Simulation summary

vdW-DF-cx run on VNb₂C₂ in #166 finished: volume = 12 Å³ per atom
DFT (r2SCAN) run on ordered Ga₀.₂₅Al₀.₇₅As₀.₅P₀.₂₅Sb₀.₂₅ in #6, -1% biaxial strain in the (001) plane finished: volume = 23 Å³ per atom
hybrid DFT (HSE06) run on KSmSe₂ in #166 finished: volume = 31 Å³ per atom
MS-PBEl run on Ga2AlN3 in P3m1, at 20 GPa finished: volume = 10 Å³ per atom
DFT (r2SCAN) run on MgCo₂P₂ in #139 finished: volume = 13 Å³ per atom
DFT (PBEsol) run on MnCo₅ in #189 (remark: doubtful) finished: volume = 10 Å³ per atom
MS1 run on RbCd4P2As in P4/mmm finished: volume = 26 Å³ per atom
DFT (r2SCAN) run on CsRb₂InBr₄ in #10 finished: volume = 42 Å³ per atom
DFT (r2SCAN) run on 4H-Ge in #194, +3.6% biaxial strain in the (11-20) plane finished: volume = 24 Å³ per atom; vs experiment: unstrained Ge (Fd-3m): volume 22.64 Å³/atom (298 K, diffraction)
DFT (PBEsol) run on CaZnP in #12 finished: volume = 20 Å³ per atom
r2SCAN+D4 run on KO₈ in #107 finished: volume = 15 Å³ per atom
DFT (r2SCAN) run on Sc3Te2Se in P-3m1, -3% uniaxial strain along [0001] finished: volume = 24 Å³ per atom
DFT (PBEsol) run on NaNO₂ in #44 finished: volume = 13 Å³ per atom; vs experiment: volume 13.92 Å³/atom (diffraction)
DFT (r2SCAN) run on Sn2Si2CGe3 in Amm2 finished: volume = 22 Å³ per atom
hybrid DFT (HSE06) run on ZrCuGa₂ in #129 finished: volume = 17 Å³ per atom
DFT (PBEsol) run on MgIn₂Se₄ in #121 finished: volume = 28 Å³ per atom
DFT (PBEsol) run on AlB in #166 finished: volume = 11 Å³ per atom
rVV10 run on WF₅ in #15 finished: volume = 14 Å³ per atom
DFT (r2SCAN) run on C₉Si in #160 finished: volume = 7 Å³ per atom
r2SCAN-L run on Hf₃Zn₂Sn in #123 finished: volume = 19 Å³ per atom
HSE06+D3(BJ) run on Al₂S₃ in #12, -1% biaxial strain in the (001) plane finished: volume = 21 Å³ per atom
AM05 run on PtCu₃ in #221 finished: volume = 12 Å³ per atom
DFT (r2SCAN) run on Mg₇S₃SeTe₃ in #160 finished: volume = 28 Å³ per atom
HISS+SOC run on Pb3S2Se in C2/c, -1.6% biaxial strain in the (001) plane finished: volume = 27 Å³ per atom
GFN1-xTB (tight binding) run on ordered Sc₀.₂₅In₀.₂₅Ga₀.₅N in #82 finished: volume = 12 Å³ per atom
DFT (PBEsol) run on BaYTe2 in R-3m finished: volume = 34 Å³ per atom
DFT (PBEsol) run on Sn₂Sb₂Te₅ in #8 finished: volume = 32 Å³ per atom
mBEEF run on CdLaPt₂Al₂ in #164 finished: volume = 20 Å³ per atom
HSEsol+SOC run on InGa₂BP₄ in #8 finished: volume = 19 Å³ per atom
hybrid DFT (HSE06) run on BaIn₂PbCl₆ in #146 finished: volume = 37 Å³ per atom
Stillinger-Weber (force field) run on Cd5SeTe4 in R3m, -3% biaxial strain in the (0001) plane finished: volume = 31 Å³ per atom
optB88-vdW run on SnTeS₄ in #10 finished: volume = 24 Å³ per atom